DFT results

At the rev-vdW-DF2 level, CH3CCHC(C)O* on Mo(321) shows a shortest adsorbate-to-substrate C–Mo bond distance of 2.09 Å, a shortest adsorbate-to-substrate O–Mo bond distance of 2.07 Å, a shortest adsorbate-to-substrate H–Mo bond distance of 2.12 Å, a maximum C–C bond distance in the adsorbate of 1.54 Å and a C–O bond distance in the adsorbate of 1.39 Å. At the binary-encounter-Bethe (BEB) theory on Hartree-Fock orbitals with an ωB97M-V threshold level, gaseous AlMe2(NEtMe) (name: (ethylmethylamido)dimethylaluminium) (remark: not checked against measurements) shows a σ_max (total electron-impact ionization) of 19.4 Å² and an electron ionization (EI) cross-section peak energy of 72 eV. At the RPBE//rev-vdW-DF2 level, the reaction cyclo[CH(SiI2)CHCHCHCH]* → cyclo[CH(SiI)CHCHCHCH]* + I* on Ru/Si-terminated CsCl-type RuSi(110) shows a transition-state energy relative to the adsorbed reactant of 0.23 eV. According to binary-encounter-Bethe (BEB) theory on Hartree-Fock orbitals with an ωB97M-V threshold, gaseous Rh(EtCp) (name: (ethylcyclopentadienyl)rhodium) (remark: not checked against measurements; Hartree-Fock's electronic state may differ from DFT's) has a total electron-impact ionization cross section at 8 eV of 0.390 Å², a total electron-impact ionization cross section at 10 eV of 1.27 Å², a total electron-impact ionization cross section at 12 eV of 2.45 Å², a total electron-impact ionization cross section at 15 eV of 4.76 Å², a total electron-impact ionization cross section at 20 eV of 9.41 Å² and a total electron-impact ionization cross section at 30 eV of 16.1 Å². According to HSE06-D3(BJ)//r2SCAN+rVV10 with a ωB97M-V cluster correction, the etch step (*Ge)(*GeH)2GeH + HF(g) + NH3(g) → (*Ge)(*GeH)2GeF + H2(g) + NH3(g) (HF replacing H, with NH3 as the proton's relay) on Ge(110) with a single hydrogen atom chemisorbed on each first-layer germanium atom (periodic slab with a lateral area of 1.36 nm²) (remark: r2SCAN+rVV10 missed its lab check on barriers) has a reaction barrier measured from the adsorbed initial state of 1.67 eV, an energy of the transition state with respect to the infinitely separated reactants of 0.86 eV and a reverse barrier from the adsorbed products of 1.49 eV. At the RPBE level, an Ir-site vacancy in IrSi [Pnma] (remark: the same calculation in r2SCAN missed its lab check on diffusion in compounds; the perfect crystal would probably distort at 0 K; a lower path may exist; the crystal distorts easily, so it may depend on the cell) shows a migration barrier along the a axis of 2.58 eV, a migration energy along the b axis of 2.63 eV and a migration energy along the c axis of 2.74 eV. According to harmonic transition-state theory on optB88-vdW//rev-vdW-DF2, the surface step HCl* + O* → OH* + Cl* over Si-terminated NiSi2(111) (remark: the same calculation in rev-vdW-DF2 missed its lab check on barriers; the path may rise further; only an estimate, as no saddle converged) has a log10 of the forward rate constant in site⁻¹ s⁻¹ at 200 °C and unit coverages of 11.8, a log10 of the forward rate constant in site⁻¹ s⁻¹ at 300 °C and unit coverages of 11.9, a log10 of the forward rate constant in site⁻¹ s⁻¹ at 400 °C and unit coverages of 11.9 and a log10 k_b (s⁻¹ per site, unit coverages) at 300 °C of -4.6. According to PBEsol ΔSCF on r2SCAN+rVV10 geometries, a C atom (in C6H15NSi; bonded to H, N and 2 C; one of 2 alike) of reacted SiH3(NiPr2) (split into C6H16NSi (on W) and H (on W)) on pristine tungsten (110) substrate (0.88 nm⁻² coverage) (remark: its lab check passed, but had no case like this; other products may be lower) has an E_B(C 1s) (E_F = 0, calibrated to one experimental line) of 285.73 eV. At the r2SCAN-D4//ωB97X-D3(BJ) level, the gas-phase ion-pair formation e⁻ + BMe2(OH2) → BMe2⁻ + H2O⁺ + e⁻ (remark: not checked against measurements) shows a thermodynamic energy threshold E_thr at 0 K of 12.75 eV. According to r2SCAN+rVV10, substitutional S on the Ge site in a freestanding puckered GeS monolayer (remark: an unsure charge correction; such values missed their lab check) has a transition level ε(2+/+) measured from the VBM of -0.37 eV, a transition level ε(2+/+) measured down from the CBM of 2.35 eV and a vacuum-referenced (+2/+1) charge transition level of -5.70 eV. According to r2SCAN molecular dynamics, the recoil ejection of SiCl from the surface of clean Si(100)-p(2×2) buckled-dimer surface after addition of 0.8 HCl per nm² (single trajectory, recoil energy 9.184 eV, whole SiCl group kicked along the outward surface normal, 3 Si–Si bonds to the surface, group's Si atom 1.94 Å below the topmost atom, 1.18 nm² cell, 0 K) has a SiCl kinetic energy perpendicular to the surface at 9.86 fs of 8.24 eV, a SiCl kinetic energy perpendicular to the surface at 20.52 fs of 6.19 eV, a SiCl kinetic energy perpendicular to the surface at 34.27 fs of 3.89 eV, a SiCl kinetic energy perpendicular to the surface at 49.62 fs of 2.72 eV, a SiCl kinetic energy perpendicular to the surface at 69.42 fs of 1.72 eV and a SiCl kinetic energy perpendicular to the surface at 93.62 fs of 0.96 eV. According to PBE0-D3(BJ)/SMD//B3LYP-D4, the aqueous cleavage of the Ge-Si bond of Ge(SiH3)(OH)2-SiH3 (a cluster model of SiGe) by water (helped by NH3) (3 further explicit waters, etchant at 1 mol/L, associative path) (remark: this method missed its lab check; the vibrations don't confirm a saddle) has a G_rel(TS2) at 25 °C (Ge–Si bond rupture, isolated reactants = 0) of 103.3 kJ/mol. According to rev-vdW-DF2, adsorbed SiClF3 on Si-terminated NbSi2(10-12) (remark: this method missed its lab check on binding energies) has a ΔG_ads (harmonic approximation, 200 °C, 10 Pa) of 0.88 eV, a ΔG_ads (harmonic approximation, 300 °C, 10 Pa) of 1.11 eV and a ΔG_ads (harmonic approximation, 400 °C, 10 Pa) of 1.33 eV. According to PBE0-D3(BJ)//ωB97X-D3(BJ), the gas-phase reaction Hf(CH3O)3Cp + SiH3NHSiH3 → Hf(N(SiH3)2)(CH3O)2Cp + CH3OH (second reactant: a molecular model of an imide bridge; surface modeled: silicon nitride) (remark: not checked against measurements; the saddle lies below the separated products) has an enthalpy barrier at 298 K with respect to the free reactants on the singlet potential energy surface of 15.8 kJ/mol. According to r2SCAN with HSE06 band edges + a polaron self-interaction correction, a W-on-In substitution in bixbyite In2O3 (Wyckoff position 24d, coordinated by 6 O at an average distance of 2.19 Å) (remark: a lower state may be missing; such peaks were too low in GaN) has a vertical emission energy for radiative hole capture by the +2 state of 1.16 eV. According to HISS, interstitial H near the interface of HfO2/SiO2 on Si0.75Ge0.25(001) strained to Si (0.5 Å into the Si0.75Ge0.25 from interface 4, the lower (001) face of Si0.75Ge0.25 against SiO2, bonded to 1 Si at charge +1, bonded to 1 Si at charge -1) (remark: one site in one model; the same calculation in HSE06 missed its lab check) has an effective correlation energy U_eff at charge state 0 of -0.33 eV. According to transition-state theory on optB88-vdW//r2SCAN+rVV10, (diisopropylamino)silane adsorbed on amorphous SiO2 with 4.1 OH/nm² (lateral cell area: 1.45 nm²) (remark: not checked against measurements; one patch of a glass that a learned potential made; the reference surface relaxed to a lower form; the slab has a lower form) has an Arrhenius desorption activation energy of the intact molecule at 250 °C of 1.29 eV, a log10(k_des/s⁻¹) for molecular desorption at 150 °C of 4.0, a log10(k_des/s⁻¹) for molecular desorption at 250 °C of 7.0, a log10(k_des/s⁻¹) for molecular desorption at 350 °C of 9.0 and a log10(k_des/s⁻¹) for molecular desorption at 450 °C of 10.4. At the HSE06 (partly with r2SCAN force constants) + T-matrix and Boltzmann transport level, a Li-on-In substitution in GaInZnO4 [R3m] (ordered approximant, -2 charged defect, excl. free-carrier scattering, directional avg.) (remark: the same calculation in r2SCAN missed its lab check on dopants that give free carriers; the defect's scattering is probably a little low; the real, disordered material conducts heat much less well; rough, as an atom is too loosely held to be harmonic) shows a κ_lat(300 K) at a defect concentration of 1×10¹⁷ cm⁻³ of 25.4 W m-1 K-1, a k_L (300 K, defect conc. 1e18 cm⁻³) of 25.3 W m-1 K-1, a κ_L at room temperature with 1 × 10¹⁹ defects/cm³ of 24.5 W m-1 K-1, a κ_L at room temperature with 1 × 10²⁰ defects/cm³ of 19.5 W m-1 K-1 and a lattice thermal conductivity (LTC) with 1 × 10^21 defects/cm^3 at room temperature of 9.86 W m-1 K-1. At the r2SCAN-D4//PBE0-D3(BJ) level, the gas-phase reaction BH2OH → BHOH + H (remark: not checked against measurements) shows an enthalpy of reaction at 298 K of 413.8 kJ/mol. According to ωB97M-V/C-PCM//B3LYP-D4 with no outer waters, the aqueous equilibrium [TaO(OH)4(H2O)]⁻ + C6H8O7 ⇌ [Ta(C6H5O7)(OH)3]⁻ + 3 H2O (ligand, in any protonation state: citrate) (remark: not checked against measurements, and ωB97M-V/SMD's mean absolute error on binding constants is 8.1 log units) has a log_10 K (25 °C) of 22.8. According to r2SCAN+rVV10, monoclinic ZrO2 (P21/c) alloyed with Al and W at 6.25% and 3.12% of the metal sites, respectively (fully relaxed Zr29Al2WO64 supercell, one special quasi-random structure) has an ECN(Al) of 5.3, a mean interatomic distance from Al to its bonded neighbors of 1.939 Å, an ECN(Zr) of 6.6, a mean interatomic distance from Zr to its bonded neighbors of 2.133 Å, an ECN(W) of 5.9 and a mean interatomic distance from W to its bonded neighbors of 1.946 Å. According to r²SCAN, an added Si atom (bonded to 4 O at 1.62 to 1.68 Å; 3.4 Å into the amorphous HfO2 from the electrode's outer plane) at Si on Hf's site (3.4 Å into the amorphous HfO2 from the electrode's outer plane) in a stack of TiN(001)/a-HfO2/a-SiO2/TiN(001) with 1.7 nm⁻² of excess O (remark: one small model of the interface; includes a wider rearrangement of the stack) has a Si Bader charge (ground state) of 3.29 e and an increase in electron population on the core-hole atom from states within about 1 eV of the Fermi energy of 0.02. According to ωB97M-V/SMD//B3LYP-D4, the reaction of the OH⁻ anion with Si(OH)3–OSiH3 (model compound for SiO2) that cleaves the Si–O linkage in water (no further explicit waters, etchant at 1 mol/L, associative path) (remark: this method missed its lab check; with so few waters the separated reactants lie too high, so the etchant seems too reactive) has a gas-phase electronic term ΔE‡_gas of the Gibbs energy of activation at 25 °C of 13.9 kJ/mol, a continuum solvation correction ΔΔG_solv to the free-energy barrier at 25 °C of 34.1 kJ/mol, a ΔZPE term of the free-energy barrier ΔG‡ at 25 °C of -0.1 kJ/mol, a thermal enthalpy term ΔH‡_therm of the Gibbs energy of activation at 25 °C of -3.3 kJ/mol and an entropy term (-TΔS) of the free energy barrier at 25 °C of 8.3 kJ/mol. At the r²SCAN level, Bi3Sr4 [I-43d] (remark: without dispersion, so weakly bound layers or chains may lie too far apart) shows an a-axis lattice constant of 10.169 Å. In experiments on it, a = 10.101 Å (diffraction). According to detailed balance with unit sticking on optB88-vdW//rev-vdW-DF2, Ni(iPr-dad)2 adsorbed on Ni(111) (iPr-dad: 1,4-diisopropyl-1,4-diazabutadiene) (remark: the same calculation in rev-vdW-DF2 missed its lab check on binding energies) has a log10(k_d/s⁻¹) for desorption at 200 °C of -3.9, a log10(k_d/s⁻¹) for desorption at 300 °C of 0.3 and a log10(k_d/s⁻¹) for desorption at 400 °C of 3.3. At the ωB97M-V//ωB97X-D3(BJ) level, the homogeneous gas-phase protolytic reaction between SiH(CH3)3 and HCl producing SiCl(CH3)3 and H2 shows a ΔH_rxn at 298 K of -103.6 kJ/mol, a free enthalpy of reaction Δ_rG at 100 °C and 1 bar of -94.3 kJ/mol, a free enthalpy of reaction Δ_rG at 200 °C and 1 bar of -92.1 kJ/mol, a free enthalpy of reaction Δ_rG at 300 °C and 1 bar of -90.2 kJ/mol and a free enthalpy of reaction Δ_rG at 400 °C and 1 bar of -88.4 kJ/mol. According to PBE0-D3(BJ)//ωB97X-D3(BJ), the gas-phase dissociative ionization e⁻ + GeHMeCl → GeMeCl + H⁺ + 2 e⁻ (remark: not checked against measurements) has a thermodynamic energy threshold E_thr at 0 K of 15.48 eV. According to DD-r2SCAN, C on O's site next to Mg on Ga's site in beta-Ga2O3 [C2/m] (in its lowest form at each charge) (remark: the supercell may bias an open shell's anisotropy; not checked against measurements) has a lowest principal elastic dipole moment at charge 0 (positive sign: defect expands the lattice) of -0.7 eV, an intermediate principal elastic dipole component, charge 0 (sign convention: positive = expansive) of 10.9 eV and a largest eigenvalue of the defect force-dipole tensor at charge 0 (positive when the defect expands the lattice) of 13.6 eV. At the ωB97M-V/SMD//B3LYP-D4 level, the reaction of the HF2⁻ anion with Si(OH)F2–OSi(OH)3 (model compound for SiO2) that cleaves the Si–O linkage in water (1 M etchant, 3 more waters treated explicitly, associative channel, distinct from the lowest-lying path found) (remark: this method missed its lab check) shows an overall free-energy barrier ΔG‡ (25 °C, largest climb from the reactants or any earlier minimum) of 47.0 kJ/mol. At the HSE06 on r2SCAN+rVV10 geometries level, t-HfO2:Mg (P42/nmc) with 9.38% Mg on the cation sublattice and 4.69% charge-compensating V_O on the O sublattice (fully relaxed Hf29Mg3O61 supercell, one special quasi-random structure) (remark: the same calculation in r2SCAN+rVV10 missed its lab check; the tetragonal cell is distorted, and is tetragonal only on average; nearer to cubic than to tetragonal) shows a total energy difference with respect to the polar Pca2_1 polymorph of -25.3 meV per formula unit. At the ωB97X-D3(BJ) level, the product-complex minimum on the gas-phase potential energy surface for RuO4 + Si(NH2)3 → RuO3 + Si(O)(NH2)3 (doublet; second reactant: a molecular model of a K centre, which is a threefold Si with an unpaired electron; surface modeled: silicon nitride) shows a ΔS with respect to the free reactants at 298 K and 1 bar of -161.0 J/(mol K), a Ru–N distance for the extra bond between the two reactants of 2.53 Å, a Mayer bond index of the additional Ru–N bond joining the two reactants of 0.25, a Hirshfeld group charge Q of the atoms originating from the first reactant of -0.33 e and a net unpaired spin population on the atoms from the first reactant of 0.99. At the ωB97M-V//ωB97X-D3(BJ) level, gaseous CrO2H(OiPr) (name: hydrido(isopropoxo)dioxochromium) shows a Cr 3d component of the MO hosting the attached electron after geometry relaxation of the anion of 65 %, an O 2p component of the MO hosting the attached electron after geometry relaxation of the anion of 27 %, a proportion of the added electron's orbital lying outside the occupied shells of the free atoms at the optimized anion geometry of 6 % and a r.m.s. radius of the attached electron's orbital in the geometry-optimised anion of 1.2 Å.